TlMgCl3 (P63/mmc) / HSE06 / calculated band gap 5.53 eV
scheelite-type LuAsO4 / DD-r2SCANH with spin-orbit coupling / calculated band gap 7.22 eV
SrS4O13 (C2/c) / HSE06 / calculated band gap 6.81 eV
Cs5Ag2Cl4 (I4/mmm) / vdW-DF3-opt2 / calculated band gap 0.00 eV
CaSn2N2 (P-3m1) / PBEsol / calculated band gap 0.90 eV
KHgSnF6 (P1) / HSE06 / calculated band gap 4.57 eV
InZrCl4F (C2/m) / HSE06 / calculated band gap 3.17 eV
RbCuPdTe5 (P21/m) / HSE06 / calculated band gap 1.42 eV
BaSrNb2O6 (Fm-3m) / r²SCAN / calculated band gap 0.00 eV
ScTiNbO6 (P42) / r²SCAN / calculated band gap 2.76 eV
NaBCl4 (I-42m) / HSE06 / calculated band gap 6.75 eV
K2S3 (Cmc21) / HSE06 / calculated band gap 2.36 eV
MgTeO4 (P2/c) / HSE06 / calculated band gap 3.79 eV
Ga3AsP2 (Imm2) / r²SCAN / calculated band gap 1.72 eV
Cu2IBr (I-42d) / DD-r2SCANH with spin-orbit coupling / calculated band gap 2.77 eV
NaIn(CO3)2 (Pbcn) / HSE06 / calculated band gap 5.62 eV
BiTeI (P3m1) / rev-vdW-DF2 / calculated band gap 1.11 eV; vs lab value: band gap = 0.36 eV (trigonal polar layered, optical spectroscopy)
CaMgIn2 (Fm-3m) / HSE06 / calculated band gap 0.00 eV
Zn3ONBr (P3m1) / HSE06 / calculated band gap 0.00 eV
Li2O2 (P-6m2) / HSE06 / calculated band gap 4.18 eV; vs lab value: Li2O2 (P63/mmc): optical gap = 3.0 eV (powder, 295 K, UV/Vis diffuse reflectance)
La2IBr (P-6m2) / r2SCAN+rVV10 / calculated band gap 0.00 eV
AgSbP2Se6 (R3) / G0W0 with spin-orbit coupling / calculated band gap 2.00 eV
wurtz-kesterite Li2ZnGeSe4 / r2SCAN+rVV10 / calculated band gap 2.27 eV; vs lab value: band gap = 2.5 eV (powder, diffuse reflectance)
TiMoRu2As2 (P-4m2) / HSE06 / calculated band gap 0.08 eV